Task: estimate the SCAN result for La2RuAlO6 (P4/mmm) (at 16 GPa).
Answer: N(E) within ~0.2 eV of EF 0.326 states/eV per atom

Q: What does PBE+D3(BJ) give for MoSSe (P-6m2)?
A: The volume is 18 Å³ per atom.

Task: estimate the PBEsol result for Pb2ZrTiO6 (Amm2).
Answer: volume 14 Å³ per atom

Q: What does rigid-ion Morse (force field) give for cubic BaZrO3 (+1.2% uniaxial strain along [001])?
A: The strain energy Es is 2.179 meV per atom and the applied uniaxial stress (σ > 0 for tension) is 3.852 GPa.

Q: What does PET-OMAD-S (machine-learned potential) give for MgCu2-type ScAl2?
A: The compression modulus is 80 GPa.

Q: What does PET-MAD-S 1.6 (machine-learned potential) give for Ba3Hf2Te7 (I4/mmm) (remark: without LO-TO splitting)?
A: The highest optical phonon frequency at Γ is 167 1/cm.

Q: What does LDA give for MoTaTe4 (P-6m2)?
A: The calculated band gap is 0.0 eV.

Q: What does PBEsol give for HfVTi2O8 (Cmmm) (-1.6% uniaxial strain along [100])?
A: The net magnetic moment μ is 0.1 μ_B/atom.

Task: estimate the PBEsol result for monoclinic WO3 (P21/c) (+1.6% biaxial strain in the (001) plane).
Answer: distance from tungsten to the furthest atom in its first coordination sphere 2.090 Å and strain perpendicular to the (001) plane -1.321 %

Q: What does GW (G0W0@PBE) give for Sr2ZrTiO6 (P4mm)?
A: The calculated band gap is 3.6 eV.

Q: What does MACE-MPA-0 (machine-learned potential) give for Sn3GeO8 (C2/m) (-3% uniaxial strain along [100])?
A: The strain energy Es is 4.515 meV per atom and the applied uniaxial stress (σ > 0 for tension) is -3.991 GPa.

Q: What does PBEsol give for ZrN (P63/mmc) (+1.6% biaxial strain in the (0001) plane)?
A: The lattice parameter along the a axis is 3.216 Å, the c is 5.403 Å, the density is 7.222 g cm⁻³, the ⟨dNN⟩ is 2.296 Å, the minimum first-shell distance around Zr is 2.296 Å and the distance from zirconium to the furthest atom in its first coordination sphere is 2.296 Å.
In the lab, unstrained ZrN (B1, Fm-3m) shows a density of 7.3 g/cm³ (X-ray).

Q: What does SevenNet-l3i5 (machine-learned potential) give for La2YTiO6 (P3m1)?
A: The lowest q = 0 optical phonon frequency ν_opt (minus sign if imaginary) is -107.5 1/cm.

Task: estimate the PET-OMat-S (machine-learned potential) result for NiCu2Sn (Pmmn) (remark: without LO-TO splitting).
Answer: highest optical phonon frequency at Γ 225 1/cm

Q: What does PBE give for Pb2InNbO6 (Amm2)?
A: The calculated direct band gap is 2.818 eV.

Q: What does SevenNet-l3i5 (machine-learned potential) give for Hf2GeSiO8 (I-4)?
A: The compression modulus is 225 GPa.

Q: What does LDA (VWN) give for L10 AuAg (+1% biaxial strain in the (100) plane)?
A: The N(E) within ~0.2 eV of EF is 0.254 states/eV per atom and the ⟨vF⟩ is 11.30 10⁵ m/s.

Q: What does PBE0 give for TiSn3S2Se6 (P3m1) (at 1.5 GPa) (remark: doubtful: the step to a band edge, which was taken from another method's bands, may not hold here)?
A: The calculated direct band gap is 1.574 eV.

Q: What does PET-OMAD-S (machine-learned potential) give for Pb2ZrNbO6 (P4/mmm) (-2.4% uniaxial strain along [100])?
A: The strain energy Es is 3.190 meV per atom and the applied uniaxial stress (σ > 0 for tension) is -3.185 GPa.

Q: What does PBE give for ZrCuPb2 (P4/nmm)?
A: The elastic stiffness constant C33 is 114.4 GPa, the elastic stiffness constant C44 is 17.69 GPa, the ν_VRH is 0.348, the longitudinal sound velocity vl (polycrystalline) is 3.260 km/s, the polycrystalline transverse sound velocity is 1.574 km/s and the ΘD (elastic) is 186.5 K.

Task: estimate the LAK result for Hf3SiO8 (Immm) (-2.25% biaxial strain in the (100) plane).
Answer: reciprocal of the direction-averaged inverse hole effective mass 1.703 m₀, strain energy Es 16.50 meV per atom and avg. in-plane stress (+ = tension) -10.12 GPa

Task: estimate the PBE0@PBE result for wurtzite MgTe (+2% biaxial strain in the (0001) plane, other dimensions held).
Answer: calculated band gap 3.6 eV
Experiment gives unstrained MgTe (β, wurtzite, P63mc) a band gap of 3.49 eV (direct).

Q: What does r2SCAN give for NiPt (R-3m)?
A: The net magnetic moment μ is 0.5 μ_B/atom.
In experiments on Ni0.5Pt0.5 (alloy, Fm-3m), the saturation moment per atom is 0.22 μB (average moment per atom).

Q: What does PBEsol give for a free-standing 2D crystal of ZrSnSe4 (+2.4% uniaxial strain in its plane, at right angles to a shortest lattice vector)?
A: The work function Φ is 6.0 eV.

Task: estimate the CHGNet 0.3.0+D3(BJ) (machine-learned potential) result for Cd2MgS3 (P3m1).
Answer: volume 24 Å³ per atom

Task: estimate the LDA result for ordered Sn0.5625Si0.4375 (Cmm2) (-0.8% biaxial strain in the (001) plane).
Answer: N(E) within ~0.4 eV of EF 0.090 states/eV per atom

Task: estimate the PBE result for ScAl3N4 (P3m1).
Answer: calculated direct band gap 3.023 eV

Task: estimate the GFN1-xTB (tight binding) result for 3R-MoS2 (+1% uniaxial strain along [0001]) (remark: doubtful: it relaxed to a cell whose proportions differ from the given one's by over 8%).
Answer: strain energy Es 0.386 meV per atom and applied uniaxial stress (σ > 0 for tension) 0.662 GPa

Task: estimate the SevenNet-0 (machine-learned potential) result for LiCuInGaO4 (P3m1).
Answer: volume 13 Å³ per atom

Q: What does PET-OMat-S+D3(BJ) (machine-learned potential) give for Sn2ZrS6 (P-3m1)?
A: The ΔEf is -0.9 eV per atom.

Q: What does PBEsol give for InAl2PAs2 (Imm2)?
A: The calculated band gap is 1.2 eV.

Q: What does PBEsol give for HfNiSi2 (P4/mmm)?
A: The density is 8.777 g cm⁻³, the ⟨dNN⟩ is 2.678 Å, the lattice parameter along the a axis is 3.874 Å, the c is 3.698 Å and the average nearest-neighbor distance at the 12-coordinate Hf site is 2.698 Å.